{"formula": "TaPtAs₂Cl₂", "sg": "Pm, No. 6", "case": "fixed TaPtAs₂Br₂ cell", "xc": "PBE+D3(BJ)", "electronic DOS in a window of about ±0.2 eV centered on the Fermi energy [states/eV per atom]": 0.360}
{"formula": "Al3P3N8", "sg": "P-6", "xc": "DFT-LDA", "calculated density [g/cm³]": 3.197, "mean nearest-neighbour distance [Å]": 1.656, "a-axis lattice constant [Å]": 7.753, "cell length c [Å]": 2.852, "average nearest-neighbor distance at the 4-coordinate P site [Å]": 1.668}
{"formula": "Pb₂ZrSnO₆", "sg": "I4mm, No. 107", "xc": "GGA-PBE", "formation energy per atom [eV atom⁻¹]": -2.0}
{"formula": "TiSi₂O₆", "sg": "C2, No. 5", "xc": "HSE06 hybrid DFT", "computed minimum vertical band gap [eV]": 5.922}
{"formula": "InAl₃AsBi₃", "sg": "Cm, No. 8", "xc": "r2SCAN meta-GGA", "calculated density [g/cm³]": 6.020, "mean nearest-neighbour distance [Å]": 2.642, "a-axis lattice constant [Å]": 14.69, "b-axis lattice constant [Å]": 4.439, "cell length c [Å]": 7.710, "β (conventional cell) [deg]": 100.0}
{"formula": "K₄ZnP₂", "sg": "R3̄m, No. 166", "case": "+3% (0001) biaxial strain", "xc": "PET-OMat-S (machine-learned potential)", "elastic strain energy [meV/atom]": 6.670, "mean biaxial stress (tension positive) [GPa]": 0.956}
{"formula": "In2Al2NAs3", "sg": "R3m", "xc": "GGA-PBE", "remark": "doubtful: it includes the strain energy of another functional's geometry", "formation energy per atom [eV atom⁻¹]": -0.2}
{"formula": "W₃MoSe₆Te₂", "sg": "Pmm2, No. 25", "case": "uniaxially strained by +1% along [001]", "xc": "PBE+D3(BJ)", "volume [Å³/atom]": 21}
{"formula": "V₂O₂ClBr", "case": "two-dimensional crystal, in-plane εxx = εyy = +2.4%", "xc": "GGA-PBEsol", "magnetic moment per atom [μB per atom]": 0.7}
{"formula": "NaBiSeTe", "sg": "P3m1, No. 156", "xc": "GGA-PBEsol", "a-axis lattice constant [Å]": 5.074, "cell length c [Å]": 6.213, "calculated density [g/cm³]": 5.257, "mean nearest-neighbour distance [Å]": 2.894}
{"formula": "YSc2Ga2N5", "sg": "Imm2", "case": "-1.6% uniaxial strain along [001]", "xc": "r2SCAN meta-GGA", "me* [m_0]": 0.36}
{"formula": "Rb6ScAlO6", "sg": "Cm", "xc": "GGA-PBE", "volume [Å³/atom]": 22}
{"formula": "Li₅MnO₄", "sg": "Aea2, No. 41", "xc": "r2SCAN meta-GGA", "magnetic moment per atom [μB per atom]": 0.4}
{"formula": "PdCdSi", "sg": "Fmmm", "xc": "GGA-PBE", "electronic DOS in a window of about ±0.2 eV centered on the Fermi energy [states/eV per atom]": 0.335}
{"formula": "Li3Pb", "sg": "Fm-3m", "xc": "r2SCAN meta-GGA", "second-order elastic constant C44 [GPa]": 33.35, "Hill-averaged Poisson ratio": 0.225}
{"formula": "Mg₂SbBr", "sg": "R3m, No. 160", "xc": "DFT-LDA", "wavenumber of the lowest-lying optical phonon at the Brillouin zone centre (negative if imaginary) [cm^-1]": 41.61}
{"formula": "LaCrBC", "sg": "P41", "xc": "GGA-PBE", "volume [Å³/atom]": 16}
{"formula": "nickeline (nickel arsenide)", "expt.": "band gap = 0 eV (niccolite, metallic, no gap)", "xc": "RPBE+SOC", "computed bandgap [eV]": 0.0}
{"formula": "ZrAl₂Sn", "sg": "Pmm2, No. 25", "case": "uniaxially strained by +2% along [100]", "xc": "GGA-PBE", "computed bandgap [eV]": 0.0}
{"formula": "La₃Mn₄Pb₄", "sg": "I4̄2m, No. 121", "xc": "GGA-PBE", "volume [Å³/atom]": 25}
{"formula": "MgS (magnesium sulfide)", "sg": "P6₃mc, No. 186", "case": "-2.25% (112̄0) biaxial strain", "xc": "AM05", "me* [m_0]": 0.26}
{"formula": "cinnabar-type mercury telluride", "expt.": "HgTe (F-43m): shear modulus = 14.7 GPa, Young's modulus = 39.4 GPa (290 K, Hill average from single-crystal stiffnesses)", "xc": "DFT-LDA", "remark": "doubtful: it relaxed to a cell whose proportions differ from the given one's by over 8%", "isotropic shear modulus μ (Hill approximation) [GPa]": 17.18, "E_Hill [GPa]": 20.91, "second-order elastic constant C11 [GPa]": 26.00, "second-order elastic constant C12 [GPa]": -24.34, "second-order elastic constant C13 [GPa]": 1.33, "second-order elastic constant C33 [GPa]": 54.26}
{"formula": "Mg3Sb2P4", "sg": "P-43m", "xc": "MACE-MPA-0 (machine-learned potential)", "polycrystalline longitudinal sound velocity [km s⁻¹]": 4.579, "transverse wave speed cT in a polycrystalline solid [km s⁻¹]": 2.073, "Debye temperature from elastic wave velocities [K]": 236.4}
{"formula": "α-aluminum", "case": "at 3 GPa", "expt.": "Al (Fm-3m) at ambient pressure: volume = 16.41 Å³/atom (diffraction)", "xc": "DFT-LDA", "volume [Å³/atom]": 15}